Within r²SCAN, with a whole hole, cubic Cs3CoO4 (P2_13, No. 198) (element: O, hole: whole) is found to have a first inflection point of the O K-edge with a full core hole of 528.8 eV, a position of the first O K-edge XANES peak (full core hole) of 529.2 eV, a X-ray absorption cross section at the first maximum of the oxygen K edge in the full-core-hole approximation of 1.699 Mb and an O K-edge XANES main peak position with a full core hole of 529.2 eV.

Within r²SCAN, tetragonal ordered Mg0.5Zn0.5In2GeP4 (P-42m, No. 111) is found to have a G of 38 GPa and an E of 97 GPa.

orthorhombic BaN2 (Pbcn, No. 60) was studied in r²SCAN, where its bulk modulus B equals 53 GPa.

Within r²SCAN+rVV10, the (111) surface of cubic In4Ge4O13F (F-43m, No. 216) is found to have a surface energy of 1.12 J/m^2.

Within r²SCAN+rVV10, the (013) surface of orthorhombic Zn2AsI (Pna2_1, No. 33) is found to have a surface energy of 0.42 J/m^2.

Within r²SCAN, orthorhombic Fe2NiH (Immm, No. 71) is found to have a magnetic moment per atom of 1.55 Bohr magnetons per atom.

cubic Ti2WRe (Fm-3m, No. 225) was studied in PBEsol, where its formation energy per atom equals -0.14 eV per atom.

tetragonal Mg3NiO4 (I4/mmm, No. 139) was studied in r²SCAN+U+rVV10, where its largest site-resolved magnetic moment equals 1.66 μ_B, its magnetization equals 0.00 T and its ferromagnetic stabilization energy relative to the lowest competing magnetic order equals -95 meV per magnetic atom.

hexagonal KMgPO4 (P6_3, No. 173) was studied in PBEsol, where its formation energy per atom equals -2.56 eV per atom.

orthorhombic ordered Cd0.5Zn0.5As0.5P0.5 (P2_12_12_1, No. 19) was studied in r²SCAN, where its mean atomic volume equals 20.4 Å^3/atom.

hexagonal AsP (P6_3mc, No. 186) (orbitals: As P) was studied in r²SCAN+D4, where its E_exf per unit area equals 15.2 meV/Å^2, its monolayer VBM As(s) fraction equals 0.00 %, its relative As-p weight at the valence band edge of the isolated layer equals 43 %, its monolayer VBM P(s) fraction equals 0.00 %, its relative P-p weight at the valence band edge of the isolated layer equals 54 % and its As s contribution to the monolayer conduction band minimum equals 6 %.

MgAlF5 (C2/c) was studied in HSE06, where its calculated smallest direct band-gap energy E_g,dir equals 9.38 eV.

monoclinic K2Sb4S7 (C2/c, No. 15) was studied in r²SCAN+rVV10, where its G equals 12 GPa and its E equals 30 GPa.

Within r²SCAN, orthorhombic Li5Zn2Ni3In5O15 (Cmcm, No. 63) is found to have a formation energy per atom of -1.73 eV per atom.

cubic Li2Ra2(SO4)3 (P2_13, No. 198) was studied in HSE06, where its mean atomic volume equals 13.7 Å^3/atom.

Within r²SCAN0, cubic Ba2SiO4 (I-43d, No. 220) is found to have a calculated smallest direct band-gap energy E_g,dir of 5.13 eV, a calculated band-gap energy (incl. SOC) of 5.13 eV, a theoretical density of 5.17 g/cm^3 and an energy relative to competing phases of 415 meV atom⁻¹. As measured, Ba2SiO4 (Pnma) has a density of 5.4 g/cm³.

The (101) surface of orthorhombic TiV2B4 (Immm, No. 71) was studied in r²SCAN, where its surface energy equals 3.43 J/m^2.

hexagonal Hf4B4BiS (P-6m2, No. 187) was studied in r²SCAN, where its magnetic moment per atom equals 0.00 Bohr magnetons per atom.

orthorhombic IrPSe (Pca2_1, No. 29) was studied in r²SCAN+rVV10, where its mean atomic volume equals 16.4 Å^3/atom.

tetragonal ZrSiTe (P4/nmm, No. 129) was studied in r²SCAN+D4, where its mean atomic volume equals 22.6 Å^3/atom. Measurements on it find a volume of 21.66 Å³/atom (295 K, diffraction).

The (011) surface of orthorhombic LiFe2Ru6Al3 (Immm, No. 71) was studied in r²SCAN, where its surface energy equals 2.44 J/m^2.

Within r²SCAN+U, without spin-orbit coupling, over all directions, Bi2NiMnO6 (C2/c) is found to have an average electron effective mass of 0.65 m0.

The (001) surface of tetragonal SrCaF (P4/nmm, No. 129) was studied in r²SCAN, where its surface energy equals 0.47 J/m^2.

tetragonal Ca4Tb2Pb2CO (P4/mmm, No. 123) was studied in r²SCAN (remark: 4f moments left out), where its magnetic moment per atom equals 0.00 Bohr magnetons per atom.